Calculated properties

Formula & Space group & Functional & Remark & Result & lab value \\
\hline
Co3TiS5 & P-3m1 & r2SCAN+rVV10 & - & volume 15.0 Å³/atom & - \\
monoclinic CoZrRuO$_6$ & P2/m & r2SCAN+U & - & calculated density 5.95 g/cc; energy above the convex hull of competing phases 78 meV atom⁻¹ & - \\
Ag2IrWO6 & P-1 & r²SCAN & - & ΔH$_f$ -1.22 eV per atom & - \\
orthorhombic lithium chromium oxide & Cmc2$_1$ & r2SCAN+U & - & max. atomic moment 2.40 μB; magnetization 0.00 T; ferromagnetic stabilization energy relative to the lowest competing magnetic order -56 meV per magnetic atom & LiCrO2 (R-3m): ordered moment = 2.68 μB (for Cr, give or take 0.13) \\
Nd4Al2O9 & P21/c & r²SCAN & 4f moments left out & magnetic moment 0.00 Bohr magnetons per atom & - \\
orthorhombic Hf$_7$Si & Fmmm & r²SCAN & - & ΔH$_f$ -0.25 eV per atom & - \\
LuYMnAl3 & P63mc & r²SCAN & - & B$_0$ 82 GPa & - \\
orthorhombic MgB$_2$C$_2$ & Cmce & HSE & - & calculated band-gap energy 1.89 eV & - \\